First-principles data

Formula & Symmetry & expt. & Functional & Atomic volume [Å3/atom] \\
\hline
tetragonal Ca1 S2 Sn1 & I4₁/amd, #141 & - & vdW-DF-cx & 23.4 \\
rhombohedral As3 Cu2 P1 & R3̄, #148 & - & r2SCAN & 16.8 \\
rhombohedral Hf1 O3 Pb1 & R3c, #161 & Hf1 O3 Pb1 (Pbam): volume = 14.10 Å³/atom (100 K, diffraction) & r2SCAN & 14.2 \\
Cu2ScIrS4 & Pm & - & r2SCAN & 16.9 \\
orthorhombic Pt1 Re1 Rh1 & Pnma, #62 & - & r2SCAN & 14.4 \\
hexagonal Ag1 As1 Sr1 & P6₃/mmc, #194 & volume = 24.55 Å³/atom (diffraction) & r2SCAN & 24.9 \\
rhombohedral Al1 In1 S1 Se2 & R3m, #160 & - & r2SCAN & 24.7 \\
monoclinic Ag1 Cl1 I2 & Cm, #8 & - & r²SCAN+rVV10 & 32.2 \\